First-principles data

crystal; space group; system; experiment; method; remark; result
Ga2InSb2As; No. 156; -; -; DFT-PBEsol; -; DOS within ~0.2 eV of EF 0.074 states/eV per atom
BaCuP; P63/mmc; -; -; DFT-PBEsol; -; calculated energy band gap 0.00 eV
GaInO3; No. 148; -; GaInO3 (P63/mmc): volume = 11.42 Å³/atom (diffraction); DFT-PBEsol; -; volume 11.2 Å^3/atom
PbGaCu6; No. 25; -; -; DFT-PBEsol; -; longest Ga bond length in the first coordination shell 2.814 Å
rock-salt PbSe; Fm-3m; -; shear modulus = 25.4 GPa, Young's modulus = 65.2 GPa (300 K, from measured sound speeds, ultrasonic pulse-echo), C11 = 123.7 GPa (rock salt, 298 K), C12 = 19.3 GPa (rock salt, 298 K), C44 = 15.91 GPa (298 K); DFT-PBEsol; -; "Voigt–Reuss–Hill shear modulus 30.30 GPa; VRH-averaged elastic modulus E 76.55 GPa; elastic stiffness coefficient c11 138.5 GPa; elastic stiffness coefficient c12 11.53 GPa; elastic stiffness coefficient c44 17.54 GPa"
titanium diselenide; -; isolated sheet, biaxial strain ε∥ = -1.5%; -; DFT (r2SCAN); without LO-TO splitting; top zone-centre optical mode 323 1/cm
NbLiTeO6; No. 146; -; -; PET-OMat-S (machine-learned potential); -; volume 11.9 Å^3/atom
Mo7Ta; No. 12; at a pressure of 4 GPa; -; DFT (r2SCAN); -; DOS within ~0.2 eV of EF 0.505 states/eV per atom
B3PAsSb; No. 44; -; -; DFT (LDA); without LO-TO splitting; top zone-centre optical mode 731 1/cm
GePb3C6; No. 8; -; -; DFT-PBE; -; "mass per unit volume 7.152 g/cm3; average distance from each atom to its closest neighbor 1.818 Å; a-axis lattice constant 20.88 Å; b 2.722 Å; unit cell dimension c 6.276 Å; cell angle beta (conventional cell) 94.00 °"
FeSbI; Pmn21; -; -; DFT-PBEsol; -; softest optical mode frequency at q = 0 (negative if unstable) 108.3 1/cm
cubic vanadium carbide; -; -; formation enthalpy = -105.1 kJ/mol (B1, 298 K); DFT (r2SCAN); -; formation enthalpy -0.59 eV atom⁻¹
AgGa3; Cmmm; -; -; SevenNet-l3i5 (machine-learned potential); doubtful: it relaxed to a cell whose proportions differ from the given one's by over 8%; volume 18.8 Å^3/atom
tellurium; No. 51; -; -; DFT-PBE; doubtful: it relaxed to a cell whose proportions differ from the given one's by over 8%; "DOS within ~0.2 eV of EF 0.612 states/eV per atom; avg. Fermi velocity vF 11.18 10⁵ m/s; energy per atom referenced to the P3221 structure 26.81 meV/atom"
ZrHfSr2O6; No. 14; biaxial ε∥ = +2.4%, (001) plane; -; DFT (LDA); -; calculated energy band gap 3.46 eV
Cu6SeS5; P3m1; -; -; PET-MAD-S 1.6 (machine-learned potential); without LO-TO splitting; top zone-centre optical mode 435 1/cm
hafnium silicon telluride; -; isolated sheet, biaxial strain ε∥ = +1%; -; BLYP; -; calculated energy band gap 0.00 eV
AgAl4; P-6m2; +2% biaxial strain in the (11-20) plane, other dimensions held; -; r²SCAN+D4; -; DOS within ~0.2 eV of EF 0.354 states/eV per atom
ZrFeO3; No. 161; -; -; DFT-PBE; -; volume 11.8 Å^3/atom
SnF2; P41212; started as P41212; -; DFT (LDA); -; calculated direct gap Eg,dir 3.712 eV
ZrHfC2; No. 123; under uniaxial strain of -1.2% in the [001] direction; -; DFT-PBEsol; -; softest optical mode frequency at q = 0 (negative if unstable) 190.0 1/cm
Ag2S; Cmcm; +2.4% biaxial strain in the (100) plane; -; DFT-PBEsol; -; "strain energy 0.648 meV/atom; mean in-plane stress (negative in compression) 0.275 GPa"
Ti2N2O; Cmc21; +2% uniaxial strain along [100]; -; GLLB-SC; -; calculated direct gap Eg,dir 3.868 eV
Ni2Pd2SiGe3; No. 6; +3% equibiaxial strain in (001), other strain components zero; -; DFT-PBEsol; -; "DOS within ~0.2 eV of EF 0.311 states/eV per atom; strain energy 25.58 meV/atom; mean in-plane stress (negative in compression) 8.878 GPa"